{"compound": "rubidium germanium triiodide (RbGeI3)", "space_group": "P212121", "method": "r²SCAN+rVV10", "volume [Å³ per atom]": 40.7, "experiment": "RbGeI3 (Pm-3m): volume 43.07 Å³/atom (diffraction)"}
{"compound": "Te–Sn in 15 µm of silicon, doped to 1e16 cm⁻³", "method": "drift-diffusion with capture rates from HSE06-corrected PBE levels and PBE couplings", "log10 of the dark current [A/cm²]": -19.8}
{"compound": "silicon dimer terminated by HO– (left) and –NH2 (right)", "method": "r²SCAN ΔSCF with a full core hole", "Si 2p shift of the right atom [eV]": 0.46}
{"compound": "K3AlO3", "space_group": "C2/m", "method": "r2SCAN", "magnetic moment [μB per atom]": 0.00}
{"compound": "strained Si(100) (ε = −1%) with (CH3)(SiH3)NH adsorbed at a Si–Ge surface dimer", "method": "CCSD(T) embedded in MP2", "binding energy of the intact molecule [eV]": 1.49, "barrier to moving the hydrogen [eV]": 0.779, "binding energy of the split molecule [eV]": 2.58, "energy released on splitting [eV]": 1.09}
{"compound": "Re3P7 (110)", "space_group": "Im-3m", "method": "r2SCAN", "surface energy [J/m²]": 1.17}
{"compound": "Ti2Ag2N", "space_group": "P-3m1", "method": "PBEsol", "density [g/cm³]": 7.75, "states at Fermi level [per eV per atom]": 0.62}
{"compound": "Li2BaI4", "space_group": "Pnma", "method": "HSE06", "theoretical least direct gap [eV]": 3.92}
{"compound": "Rb2BaTe2 (01-11)", "space_group": "P-3m1", "method": "r²SCAN+rVV10", "surface energy [J/m²]": 0.25}
{"compound": "Si: silicon with 1 As added and 3 Si removed, in charge state −1, structure 64e0c0", "method": "Our DFT code (PBEsol)", "energy from the start [eV]": -0.57}
{"compound": "NdRhSn3", "space_group": "I4mm", "method": "a learned potential, on a structure that the potential relaxed and DFT didn't", "volume by a learned potential, on a structure that it relaxed and DFT didn't [Å³ per atom]": 23.82, "formation energy by a learned potential, on a structure that it relaxed and DFT didn't [eV per atom]": -0.642, "energy above rivals by a learned potential, on a structure that it relaxed and DFT didn't [meV per atom]": 90}
{"compound": "KSbO2", "space_group": "C2/c", "method": "r2SCAN", "hole self-trapping energy [eV]": 0.36, "depth of the self-trapped hole's level [eV]": 1.10}
{"compound": "NaPbI3", "space_group": "P3m1", "method": "HSE06", "theoretical least direct gap [eV]": 2.17}
{"compound": "Ba2Ca2Ti2O7(O2)", "space_group": "Pc", "method": "r2SCAN", "share of the equilibrium shape on its main form of face [%]": 52}
{"compound": "Ho4NiBi3", "space_group": "Pmm2", "system": "no spin", "method": "r2SCAN", "formation energy [eV per atom]": -0.69}
{"compound": "Lu2CdSe4", "space_group": "Fd-3m", "system": "interstitial silver (Ag(i))", "method": "r²SCAN+rVV10", "binding energy of one added Ag atom [eV]": -1.88, "volume that one added Ag atom takes up [Å³]": 12.4, "change of the cell's net moment with one Ag atom added [μB]": 0.00}
{"compound": "PbSO4", "space_group": "I41/a", "method": "r2SCAN", "hole self-trapping energy [eV]": 0.70, "depth of the self-trapped hole's level [eV]": 2.15}
{"compound": "lithium aluminum disulfide (LiAlS2)", "space_group": "P3m1", "method": "r2SCAN", "volume [Å³ per atom]": 19.8}
{"compound": "solid solution of 47 mol% GaAs in InAs, Zn-doped at a level of 10^16.1 cm⁻³, grown under hydrogen (10^−1 bar, 500 °C, anion share 0.2) and thermally annealed at 400 °C", "method": "VASP (PBEsol with hybrid band edges)", "log10 of the holes per cm³": 16.10, "acceptor level [eV]": 0.0190, "supersaturation [eV]": -0.703}
{"compound": "Ac2ThO5", "space_group": "R-3m", "method": "r2SCAN", "magnetic moment [μB per atom]": 0.00}
{"compound": "Sr3P6O6N8", "space_group": "P-3", "method": "r²SCAN+U, at the ground state's structure", "estimated depth of Eu²⁺'s 5d level below the conduction band [eV]": 1.60}
{"compound": "Sr2NbMo3P4 (001)", "space_group": "P42/mcm", "method": "PBE", "work function [eV]": 1.40}
{"compound": "Zn2TeSe", "space_group": "P-4m2", "method": "vdW-DF-cx", "volume [Å³ per atom]": 25.4}
{"compound": "AcPtAlSi2", "space_group": "I4mm", "method": "the learned potential PET-MAD, at its own relaxed structure and not DFT's", "volume in a learned potential, at its own relaxed structure [Å³ per atom]": 19.96, "formation energy in a learned potential, at its own relaxed structures [eV per atom]": -0.739, "energy above rivals in a learned potential, at its own relaxed structures [meV per atom]": 102}